{"compound": "hexagonal titanium diboride", "measured": "volume = 8.55 Å³/atom (diffraction)", "method": "AM05", "mean atomic volume [Å³/atom]": 8.3}
{"compound": "LaTi2Al20", "space_group": "Fd-3m, cubic", "measured": "a = 14.771 Å (298 K, diffraction)", "method": "r2SCAN+rVV10", "lattice parameter along the a axis [Å]": 14.632}
{"compound": "Cr5B3", "space_group": "I4/mcm, tetragonal", "measured": "formation enthalpy = -248.9 kJ/mol (tetragonal, 298 K)", "method": "r2SCANh", "E_form [eV atom⁻¹]": -0.03}
{"compound": "CrOCl (chromium(III) oxychloride)", "space_group": "Pmmn, orthorhombic", "measured": "a = 3.179 Å (on the paper's own axes)", "method": "RPBE", "remark": "it relaxed far from the starting structure", "lattice parameter along the a axis [Å]": 3.246, "unit cell dimension b [Å]": 3.923, "unit cell dimension c [Å]": 9.358}
{"compound": "zinc-blende InSb", "space_group": "F-43m", "measured": "cohesive energy = 523 kJ/mol, or 2.71 eV per atom (enthalpy of atomization)", "method": "DFT (r2SCAN)", "binding energy per atom relative to free atoms [eV atom⁻¹]": 2.72}
{"compound": "half-Heusler titanium cobalt antimonide", "method": "DFT-PBEsol", "calculated band gap [eV]": 1.11}
{"compound": "CrS", "space_group": "C2/c", "method": "r2SCAN+D4", "remark": "in its own antiferromagnetic order", "magnetic moment [μB/atom]": 0.00}
{"compound": "MnI2 (manganese iodide)", "space_group": "P-3m1, trigonal", "method": "DFT (r2SCAN)", "remark": "in its own antiferromagnetic order", "magnetic moment [μB/atom]": 0.00}
{"compound": "HfAg", "space_group": "P4/nmm", "method": "DFT (r2SCAN)", "mean atomic volume [Å³/atom]": 19.3}
{"compound": "Cu (copper)", "space_group": "Fm-3m, cubic", "measured": "longitudinal speed of sound = 5 km/s (298 K), transverse speed of sound = 2.325 km/s (293 K), Debye temperature = 315 K (fcc, 298 K)", "method": "r2SCAN+D4", "longitudinal wave velocity vl [km s⁻¹]": 5.20, "vT [km s⁻¹]": 2.54, "Debye temperature [K]": 372}
{"compound": "Ba3Ta2Se9", "space_group": "P2_1/c, monoclinic", "method": "DFT (r2SCAN)", "binding energy per atom relative to free atoms [eV atom⁻¹]": 4.71}
{"compound": "monoclinic sodium aluminum fluoride", "measured": "volume = 11.79 Å³/atom (295 K, diffraction)", "method": "vdW-DF3-opt2", "mean atomic volume [Å³/atom]": 11.8}